Calculated properties

r2SCAN predicts that Bi4Mn3ScO12 (C2) has a volume of 12.7 A^3/atom.
r2SCANh predicts that dolomite-type BaTi(BO3)2 has a volume of 12.0 A^3/atom. In experiments on it, the volume is 11.92 Å³/atom (diffraction).
HSE06 gives Ga4SnSb2Te (I-42m) a volume of 29.5 A^3/atom.
r2SCAN gives Sn2GeSi (I-42d) a volume of 27.9 A^3/atom.
r2SCAN+rVV10 predicts that NaCd2InTe4 (I-4) has a volume of 36.0 A^3/atom.
rev-vdW-DF2 gives IrTe2 (P-3m1) a volume of 24.6 A^3/atom. As measured, IrTe2 (C2) has a volume of 23.77 Å³/atom (100 K, diffraction).
HSE06 gives In4GeS4 (Pa-3) a volume of 26.1 A^3/atom. When In4GeS4 (Pa-3) is measured, the volume is 24.75 Å³/atom (diffraction).
r2SCAN gives Hf2(CN2)N2 (P-3m1) a volume of 12.3 A^3/atom.
r2SCAN predicts that Sr4Ta25O40 (P2/m) has a volume of 12.7 A^3/atom.
r2SCAN predicts that Ag2GaAlO4 (P-3m1) has a volume of 11.5 A^3/atom.
r2SCAN gives ZrAg2 (I4/mmm) a volume of 18.9 A^3/atom.
HSE06+D3 gives CdAlAsSe (R3m) a volume of 24.5 A^3/atom.
r2SCAN gives CsTbS2 (P6_3/mmc) a volume of 29.3 A^3/atom.
r2SCAN predicts that ZrGeSi (C2/c) has a volume of 17.3 A^3/atom.
PBEsol gives CrSi (P213) a volume of 11.8 A^3/atom. Experiment gives it a volume of 12.33 Å³/atom (diffraction).
PBEsol predicts that Co3Ni8 (C2/m) has a volume of 10.4 A^3/atom.